Simulation summary

With HSE06, we obtain for double perovskite Lu2CoMnO6 a largest atomic moment of 2.68 μB and a magnetisation of 0.66 T. When it is measured, the saturation moment per atom is 0.6 μB (monoclinic double perovskite, ceramic, in a saturating field, 0.5 K, pulsed-field extraction magnetometry). With r²SCAN+U+rVV10, we obtain for Br3 Cl3 Cr2 (R3, no. 146) a largest atomic moment of 2.80 μB, a magnetisation of 0.36 T and a lead of parallel spins over the best other order of 1 meV per magnetic atom. With r²SCAN+rVV10, we obtain for Eu1 Hg7 S8 Se8 Zn8 (R3m, no. 160) (remark: the magnetic order is undecided) a largest atomic moment of 6.68 μB, a magnetisation of 0.10 T and a lead of parallel spins over the best other order of 0.0 meV per magnetic atom. Calculations on Co5 Ni7 Si12 Zn1 (Pmm2, no. 25) with r2SCAN yield a largest atomic moment of 0.65 μB, a magnetisation of 0.07 T, a size of the spin polarisation at Fermi level of 24 % and a lead of parallel spins over the best other order of 16 meV per magnetic atom. With r2SCAN, we obtain for Ba35 Gd1 Ge15 O4 Sn1 (Pm, no. 6) (remark: the magnetic order is undecided) a largest atomic moment of 7.25 μB, a magnetisation of 0.05 T, a size of the spin polarisation at Fermi level of 62 % and a lead of parallel spins over the best other order of 0.0 meV per magnetic atom. Calculations on Mn3 Si1 (Fm-3m, no. 225) with r2SCAN yield a largest atomic moment of 3.08 μB, a magnetisation of 0.26 T, a size of the spin polarisation at Fermi level of 100 % and a lead of parallel spins over the best other order of -124 meV per magnetic atom. Experimentally, it has an ordered moment of 2 μB (Heusler type, for Mn, Mn I site, approximate). Calculations on Mg1 Mo2 O4 (Fd-3m, no. 227) with r²SCAN+U yield a largest atomic moment of 1.75 μB, a magnetisation of 0.00 T and a lead of parallel spins over the best other order of -217 meV per magnetic atom. With r²SCAN+U, we obtain for Al1 Fe1 O11 Si4 (P1, no. 1) a largest atomic moment of 3.70 μB, a magnetisation of 0.00 T and a lead of parallel spins over the best other order of -4 meV per magnetic atom. With r2SCAN, we obtain for Ac3 Fe2 Sb6 (P2/c, no. 13) a largest atomic moment of 3.05 μB, a magnetisation of 0.00 T, a size of the spin polarisation at Fermi level of 0.00 % and a lead of parallel spins over the best other order of -90 meV per magnetic atom. Calculations on B2 Fe2 Si1 (P4/mbm, no. 127) with r2SCAN yield a largest atomic moment of 1.58 μB, a magnetisation of 0.87 T, a size of the spin polarisation at Fermi level of 32 % and a lead of parallel spins over the best other order of 35 meV per magnetic atom. Calculations on Mn5 Pt6 Sb5 (I-4, no. 82) with r2SCAN yield a largest atomic moment of 4.26 μB, a magnetisation of 0.84 T, a size of the spin polarisation at Fermi level of 3 % and a lead of parallel spins over the best other order of 59 meV per magnetic atom. Calculations on UZrC2 (R-3m) with r2SCAN yield a largest atomic moment of 1.33 μB and a magnetisation of 0.36 T. With r2SCAN, we obtain for Cd1 Co3 N1 (Pm-3m, no. 221) a largest atomic moment of 1.26 μB, a magnetisation of 0.79 T, a size of the spin polarisation at Fermi level of 49 % and a lead of parallel spins over the best other order of 47 meV per magnetic atom. Calculations on Mn1 O41 Ta15 (C2, no. 5) with r2SCAN (remark: the magnetic order is undecided) yield a largest atomic moment of 0.09 μB, a magnetisation of 0.00 T and a lead of parallel spins over the best other order of 3 meV per magnetic atom. Calculations on Co7Ge (Pmm2) with r2SCAN yield a largest atomic moment of 1.95 μB, a magnetisation of 1.58 T, a size of the spin polarisation at Fermi level of 55 % and a lead of parallel spins over the best other order of 111 meV per magnetic atom. With r2SCAN, we obtain for La2 Mn1 O4 (I4/mmm, no. 139) (remark: the magnetic order is undecided) a largest atomic moment of 3.70 μB, a magnetisation of 0.55 T, a size of the spin polarisation at Fermi level of 27 % and a lead of parallel spins over the best other order of -0.1 meV per magnetic atom. Calculations on Gd2 O2 Se3 V2 (P63/mmc, no. 194) with r2SCAN yield a largest atomic moment of 6.86 μB, a magnetisation of 0.00 T and a lead of parallel spins over the best other order of -75 meV per magnetic atom. Calculations on O12 V5 (P21/c, no. 14) with r²SCAN+U (remark: the magnetic order is undecided) yield a largest atomic moment of 0.69 μB, a magnetisation of 0.05 T and a lead of parallel spins over the best other order of 0.0 meV per magnetic atom. With r2SCAN, we obtain for CoFeN2 (I-42d) a largest atomic moment of 2.67 μB, a magnetisation of 0.00 T and a size of the spin polarisation at Fermi level of 0.00 %. Calculations on Mo1 Se14 V6 (P63/m, no. 176) with r²SCAN+D4 yield a largest atomic moment of 1.03 μB, a magnetisation of 0.00 T and a lead of parallel spins over the best other order of -2 meV per magnetic atom. With r²SCAN+rVV10, we obtain for NbMo3O11 (P21/c) a largest atomic moment of 0.17 μB, a magnetisation of 0.03 T and a size of the spin polarisation at Fermi level of 11 %. With r2SCAN, we obtain for Hg1 Na3 O12 Ru4 (R3, no. 146) (remark: the magnetic order is undecided) a largest atomic moment of 1.40 μB, a magnetisation of 0.01 T, a size of the spin polarisation at Fermi level of 18 % and a lead of parallel spins over the best other order of -104 meV per magnetic atom. Calculations on Co8 Hf3 Ni4 (Fm-3m, no. 225) with r2SCAN yield a largest atomic moment of 1.60 μB, a magnetisation of 0.72 T, a size of the spin polarisation at Fermi level of 51 % and a lead of parallel spins over the best other order of 68 meV per magnetic atom. Calculations on Co1 Sc1 Si1 (P-62m, no. 189) with r2SCAN (remark: the magnetic order is undecided) yield a largest atomic moment of 1.36 μB, a magnetisation of 0.00 T, a size of the spin polarisation at Fermi level of 0.00 % and a lead of parallel spins over the best other order of -21 meV per magnetic atom. With r²SCAN+rVV10, we obtain for Mn3 S4 V1 (R-3m, no. 166) a largest atomic moment of 4.27 μB, a magnetisation of 0.00 T and a lead of parallel spins over the best other order of -119 meV per magnetic atom. With r2SCAN, we obtain for Co1 In1 Rh1 Zr5 (P4/mmm, no. 123) (remark: the magnetic order is undecided) a largest atomic moment of 1.56 μB, a magnetisation of 0.00 T and a size of the spin polarisation at Fermi level of 0.00 %. Calculations on Ge4 Ir4 O5 (P-1, no. 2) with r2SCAN (remark: the magnetic order is undecided) yield a largest atomic moment of 0.32 μB, a magnetisation of 0.03 T, a size of the spin polarisation at Fermi level of 23 % and a lead of parallel spins over the best other order of 0.0 meV per magnetic atom. With r2SCAN, we obtain for Ca16La7ZnSb8O48 (P1) (remark: the magnetic order is undecided) a largest atomic moment of 0.10 μB, a magnetisation of 0.01 T and a size of the spin polarisation at Fermi level of 80 %. Calculations on Ac1 K1 Mn1 O6 W1 (R3, no. 146) with r2SCAN yield a largest atomic moment of 4.12 μB, a magnetisation of 0.00 T and a lead of parallel spins over the best other order of -20 meV per magnetic atom. With r2SCAN, we obtain for Ba2 N1 O2 Pd1 (Immm, no. 71) (remark: the magnetic order is undecided) a largest atomic moment of 0.56 μB, a magnetisation of 0.11 T, a size of the spin polarisation at Fermi level of 81 % and a lead of parallel spins over the best other order of 0.0 meV per magnetic atom. With r²SCAN+U, we obtain for Ba2 Co1 O6 U1 (Fm-3m, no. 225) a largest atomic moment of 2.61 μB, a magnetisation of 0.00 T and a lead of parallel spins over the best other order of -1 meV per magnetic atom. Calculations on Ag1 F3 Ni1 (Cmcm, no. 63) with r2SCAN yield a largest atomic moment of 1.70 μB, a magnetisation of 0.00 T and a lead of parallel spins over the best other order of -20 meV per magnetic atom.